First-principles data

* Ca-Sc-Ni compound CaSc3Ni8 (R3m): r2SCAN (remark: metallic, and in good metals electrons carry most of the heat) K/μ 2.52, longitudinal sound velocity 5.75 km s⁻¹, transverse elastic wave velocity vt 2.93 km s⁻¹, average acoustic velocity 3.28 km s⁻¹, Debye temperature θD 408 K, minimum lattice thermal conductivity 1.1 W/mK
* V (Pm-3n): r2SCAN (remark: metallic, and in good metals electrons carry most of the heat) K/μ 4.76, longitudinal sound velocity 6.24 km s⁻¹, transverse elastic wave velocity vt 2.53 km s⁻¹, average acoustic velocity 2.86 km s⁻¹, Debye temperature θD 358 K, minimum lattice thermal conductivity 1.1 W/mK; vs experimental value: V (Im-3m): longitudinal speed of sound 6023 m/s (293 K), transverse speed of sound 2.785 km/s (polycrystal, ultrasonic); V (phase not stated): Debye temperature 380 K (bulk value)
* Sr-Mg-In compound SrMgIn (P-62m): r2SCAN (remark: metallic, and in good metals electrons carry most of the heat) K/μ 2.20, longitudinal sound velocity 3.62 km s⁻¹, transverse elastic wave velocity vt 1.93 km s⁻¹, average acoustic velocity 2.15 km s⁻¹, Debye temperature θD 205 K, minimum lattice thermal conductivity 0.42 W/mK
* Mg-Ir-Ga compound MgIr3Ga2 (P4/mmm): r2SCAN (remark: metallic, and in good metals electrons carry most of the heat) K/μ 1.99, longitudinal sound velocity 4.90 km s⁻¹, transverse elastic wave velocity vt 2.69 km s⁻¹, average acoustic velocity 3.00 km s⁻¹, Debye temperature θD 370 K, minimum lattice thermal conductivity 0.98 W/mK
* ZrZn5 (Cmmm): r2SCAN (remark: metallic, and in good metals electrons carry most of the heat) K/μ 1.90, longitudinal sound velocity 4.83 km s⁻¹, transverse elastic wave velocity vt 2.69 km s⁻¹, average acoustic velocity 2.99 km s⁻¹, Debye temperature θD 356 K, minimum lattice thermal conductivity 0.91 W/mK
* CaAg3Al2 (P6/mmm): r2SCAN (remark: metallic, and in good metals electrons carry most of the heat) K/μ 1.98, longitudinal sound velocity 4.80 km s⁻¹, transverse elastic wave velocity vt 2.64 km s⁻¹, average acoustic velocity 2.94 km s⁻¹, Debye temperature θD 324 K, minimum lattice thermal conductivity 0.77 W/mK
* half-Heusler HfCoSb (F-43m): r2SCAN K/μ 1.67, longitudinal sound velocity 5.03 km s⁻¹, transverse elastic wave velocity vt 2.90 km s⁻¹, average acoustic velocity 3.22 km s⁻¹, Debye temperature θD 364 K, minimum lattice thermal conductivity 0.87 W/mK; vs experimental value: longitudinal speed of sound 4.743 km/s, transverse speed of sound 2.721 km/s, Debye temperature 340 K (polycrystal, from elastic constants, from speeds of sound)
* Y-Sc-In compound YScIn (P63/mmc): r2SCAN (remark: metallic, and in good metals electrons carry most of the heat) K/μ 1.59, longitudinal sound velocity 4.64 km s⁻¹, transverse elastic wave velocity vt 2.71 km s⁻¹, average acoustic velocity 3.01 km s⁻¹, Debye temperature θD 303 K, minimum lattice thermal conductivity 0.64 W/mK
* bismuth indium selenide Bi3InSe6 (Cmc21): r2SCAN+rVV10 K/μ 3.07, longitudinal sound velocity 3.11 km s⁻¹, transverse elastic wave velocity vt 1.48 km s⁻¹, average acoustic velocity 1.67 km s⁻¹, Debye temperature θD 162 K, minimum lattice thermal conductivity 0.36 W/mK
* orthorhombic Zr2WO4(PO4)2: r2SCAN K/μ 1.84, longitudinal sound velocity 5.51 km s⁻¹, transverse elastic wave velocity vt 3.09 km s⁻¹, average acoustic velocity 3.44 km s⁻¹, Debye temperature θD 408 K, minimum lattice thermal conductivity 1.0 W/mK
* lanthanum indium oxide La3InO3 (C2/m): r2SCAN (remark: metallic, and in good metals electrons carry most of the heat) K/μ 2.18, longitudinal sound velocity 4.53 km s⁻¹, transverse elastic wave velocity vt 2.42 km s⁻¹, average acoustic velocity 2.70 km s⁻¹, Debye temperature θD 284 K, minimum lattice thermal conductivity 0.65 W/mK
* potassium copper selenide KCu3Se2 (C2/m): r2SCAN K/μ 2.67, longitudinal sound velocity 3.45 km s⁻¹, transverse elastic wave velocity vt 1.72 km s⁻¹, average acoustic velocity 1.94 km s⁻¹, Debye temperature θD 214 K, minimum lattice thermal conductivity 0.53 W/mK
* yttrium ruthenium boride Y2RuB10 (Pbam): r2SCAN (remark: metallic, and in good metals electrons carry most of the heat) K/μ 1.69, longitudinal sound velocity 8.34 km s⁻¹, transverse elastic wave velocity vt 4.80 km s⁻¹, average acoustic velocity 5.33 km s⁻¹, Debye temperature θD 729 K, minimum lattice thermal conductivity 2.1 W/mK
* gallium chromium titanium sulfide GaCr2Ti2S8 (Imm2): r2SCAN K/μ 1.72, longitudinal sound velocity 5.92 km s⁻¹, transverse elastic wave velocity vt 3.39 km s⁻¹, average acoustic velocity 3.77 km s⁻¹, Debye temperature θD 421 K, minimum lattice thermal conductivity 1.0 W/mK
* Cr-Ir compound CrIr3 (Pmmn): r2SCAN (remark: metallic, and in good metals electrons carry most of the heat) K/μ 1.79, longitudinal sound velocity 5.23 km s⁻¹, transverse elastic wave velocity vt 2.96 km s⁻¹, average acoustic velocity 3.29 km s⁻¹, Debye temperature θD 409 K, minimum lattice thermal conductivity 1.1 W/mK
* Cu-Hf-Ga compound Cu2HfGa (Fm-3m): r2SCAN (remark: metallic, and in good metals electrons carry most of the heat) K/μ 3.32, longitudinal sound velocity 4.41 km s⁻¹, transverse elastic wave velocity vt 2.04 km s⁻¹, average acoustic velocity 2.30 km s⁻¹, Debye temperature θD 281 K, minimum lattice thermal conductivity 0.80 W/mK
* CaLaIr4 (F-43m): r2SCAN (remark: metallic, and in good metals electrons carry most of the heat) K/μ 3.27, longitudinal sound velocity 4.27 km s⁻¹, transverse elastic wave velocity vt 1.99 km s⁻¹, average acoustic velocity 2.24 km s⁻¹, Debye temperature θD 252 K, minimum lattice thermal conductivity 0.66 W/mK
* yttrium magnesium vanadium oxide Y2MgVO6 (P21/c): r2SCAN+U K/μ 1.93, longitudinal sound velocity 7.63 km s⁻¹, transverse elastic wave velocity vt 4.23 km s⁻¹, average acoustic velocity 4.71 km s⁻¹, Debye temperature θD 629 K, minimum lattice thermal conductivity 1.8 W/mK
* Ti-Ni-Pd compound Ti4NiPd (P4/mmm): r2SCAN (remark: metallic, and in good metals electrons carry most of the heat) K/μ 2.45, longitudinal sound velocity 6.01 km s⁻¹, transverse elastic wave velocity vt 3.09 km s⁻¹, average acoustic velocity 3.46 km s⁻¹, Debye temperature θD 416 K, minimum lattice thermal conductivity 1.1 W/mK
* La2Zr2O5Te2 (I4/mmm): r2SCAN+rVV10 K/μ 1.56, longitudinal sound velocity 4.46 km s⁻¹, transverse elastic wave velocity vt 2.62 km s⁻¹, average acoustic velocity 2.91 km s⁻¹, Debye temperature θD 316 K, minimum lattice thermal conductivity 0.72 W/mK
* Ca-La-Mg-Sn compound CaLaMg2Sn2 (P-3m1): r2SCAN (remark: metallic, and in good metals electrons carry most of the heat) K/μ 1.32, longitudinal sound velocity 4.56 km s⁻¹, transverse elastic wave velocity vt 2.80 km s⁻¹, average acoustic velocity 3.09 km s⁻¹, Debye temperature θD 307 K, minimum lattice thermal conductivity 0.63 W/mK
* Ta-Rh-Pt compound Ta2Rh3Pt4 (C2/m): r2SCAN (remark: metallic, and in good metals electrons carry most of the heat) K/μ 2.39, longitudinal sound velocity 4.96 km s⁻¹, transverse elastic wave velocity vt 2.57 km s⁻¹, average acoustic velocity 2.88 km s⁻¹, Debye temperature θD 347 K, minimum lattice thermal conductivity 0.92 W/mK
* nickel palladium telluride NiPd2Te6 (P-31m): r2SCAN+rVV10 (remark: metallic, and in good metals electrons carry most of the heat) K/μ 2.21, longitudinal sound velocity 3.47 km s⁻¹, transverse elastic wave velocity vt 1.85 km s⁻¹, average acoustic velocity 2.06 km s⁻¹, Debye temperature θD 213 K, minimum lattice thermal conductivity 0.48 W/mK
* beta-OsP4: r2SCAN K/μ 1.38, longitudinal sound velocity 7.16 km s⁻¹, transverse elastic wave velocity vt 4.35 km s⁻¹, average acoustic velocity 4.81 km s⁻¹, Debye temperature θD 572 K, minimum lattice thermal conductivity 1.4 W/mK
* CaLaMnNbO6 (Pc): r2SCAN+U K/μ 2.88, longitudinal sound velocity 5.15 km s⁻¹, transverse elastic wave velocity vt 2.51 km s⁻¹, average acoustic velocity 2.82 km s⁻¹, Debye temperature θD 350 K, minimum lattice thermal conductivity 0.98 W/mK
* Ca-Pd-Ag compound Ca7Pd2Ag2 (Imm2): r2SCAN (remark: metallic, and in good metals electrons carry most of the heat) K/μ 2.51, longitudinal sound velocity 3.77 km s⁻¹, transverse elastic wave velocity vt 1.92 km s⁻¹, average acoustic velocity 2.15 km s⁻¹, Debye temperature θD 209 K, minimum lattice thermal conductivity 0.45 W/mK
* Sr-Ni-Ir compound Sr6NiIr (C2/m): r2SCAN+rVV10 (remark: metallic, and in good metals electrons carry most of the heat) K/μ 1.55, longitudinal sound velocity 2.89 km s⁻¹, transverse elastic wave velocity vt 1.70 km s⁻¹, average acoustic velocity 1.89 km s⁻¹, Debye temperature θD 163 K, minimum lattice thermal conductivity 0.30 W/mK
* nickel rhodium telluride Ni8RhTe8 (Fm-3m): r2SCAN (remark: metallic, and in good metals electrons carry most of the heat) K/μ 2.56, longitudinal sound velocity 4.24 km s⁻¹, transverse elastic wave velocity vt 2.15 km s⁻¹, average acoustic velocity 2.41 km s⁻¹, Debye temperature θD 262 K, minimum lattice thermal conductivity 0.63 W/mK
* YTiSbO6 (P-31c): r2SCAN K/μ 2.15, longitudinal sound velocity 7.07 km s⁻¹, transverse elastic wave velocity vt 3.79 km s⁻¹, average acoustic velocity 4.23 km s⁻¹, Debye temperature θD 543 K, minimum lattice thermal conductivity 1.5 W/mK
* Sr8Ag (I4/mmm): r2SCAN (remark: metallic, and in good metals electrons carry most of the heat) K/μ 1.76, longitudinal sound velocity 2.63 km s⁻¹, transverse elastic wave velocity vt 1.50 km s⁻¹, average acoustic velocity 1.66 km s⁻¹, Debye temperature θD 135 K, minimum lattice thermal conductivity 0.23 W/mK
* ordered SrNi2Sb0.5As1.5 (P-4m2): r2SCAN (remark: metallic, and in good metals electrons carry most of the heat) K/μ 2.29, longitudinal sound velocity 4.68 km s⁻¹, transverse elastic wave velocity vt 2.46 km s⁻¹, average acoustic velocity 2.75 km s⁻¹, Debye temperature θD 312 K, minimum lattice thermal conductivity 0.78 W/mK
* Sr2CuGaO3S (P4/nmm): r2SCAN K/μ 1.77, longitudinal sound velocity 5.76 km s⁻¹, transverse elastic wave velocity vt 3.27 km s⁻¹, average acoustic velocity 3.63 km s⁻¹, Debye temperature θD 442 K, minimum lattice thermal conductivity 1.1 W/mK